Simulation summary

With HSE06+D3(BJ), we obtain for an isolated sheet of ordered MoSe1.8Te0.2 (space group Cm, monoclinic) (1 layer) a calculated band gap of 1.93 eV. Experimentally, MoSe1.8Te0.2 (alloy, P63/mmc) has an optical gap of 1.49 eV (1 layer, photoluminescence peak).
With r2SCAN, we obtain for Fe substituting for Ni (site 1 of 5) in TaNi14Ga (space group P4/mmm) (1 in 28) a ΔE_sub of -0.72 eV.
With HSE06, we obtain for a V_{F}^{×} center (next to 1 Mn and 2 Zn) in F4MnZn (space group Pnc2, orthorhombic) (24-atom cell) (remark: not the ground state) a calculated width of the largest electronic gap close to E_F of 1.265 eV, a calculated energy gap between occupied and unoccupied states of 1.092 eV, a net spin magnetic moment per cell of 19 Bohr magnetons and a maximum spin magnetic moment on a single atom of 4.455 Bohr magnetons.
With TASK, we obtain for a Pb_{Sc} center in a sheet of Sc2Se3 (1 in 14) (remark: doubtful) an electron affinity of 6.19 eV.